| Compound | Symmetry | Case | Method | Result | expt. |
|---|---|---|---|---|---|
| monoclinic HfZrTiRuN4 | No. 10 | +3% biaxial strain in the (001) plane | r²SCAN | lattice constant a 5.359 Å; length of lattice vector b 3.306 Å; unit-cell edge length c 5.376 Å; ρ 8.887 g cm⁻³; average distance from each atom to its closest neighbor 2.209 Å; smallest first-neighbour distance of ruthenium 2.226 Å | - |
| orthorhombic Ca2MgRh2 | No. 71 | - | GGA-PBEsol | lattice constant a 4.204 Å; length of lattice vector b 5.760 Å; unit-cell edge length c 8.592 Å; ρ 4.952 g cm⁻³; average distance from each atom to its closest neighbor 2.771 Å | - |
| triclinic C51H33Cl3O4S4 | No. 1 | - | HSE06+D3 | lattice constant a 8.931 Å; length of lattice vector b 9.294 Å; unit-cell edge length c 13.49 Å; ρ 1.520 g cm⁻³; average distance from each atom to its closest neighbor 1.201 Å; smallest first-neighbour distance of carbon 1.081 Å | a = 8.976, b = 9.301, c = 13.594 Å (single crystal, 150 K, single-crystal X-ray diffraction, on the paper's own axes) |
| tetragonal InBi (indium bismuthide) | No. 129 | -1% uniaxial strain along [110] | r²SCAN | lattice constant a 4.849 Å; unit-cell edge length c 5.364 Å; ρ 8.528 g cm⁻³; average distance from each atom to its closest neighbor 3.084 Å; smallest first-neighbour distance of bismuth 3.084 Å; distance from bismuth to the furthest atom in its first coordination sphere 3.084 Å | unstrained InBi (P4/nmm): a = 4.991, c = 4.776 Å (single crystal, single-crystal X-ray diffraction) |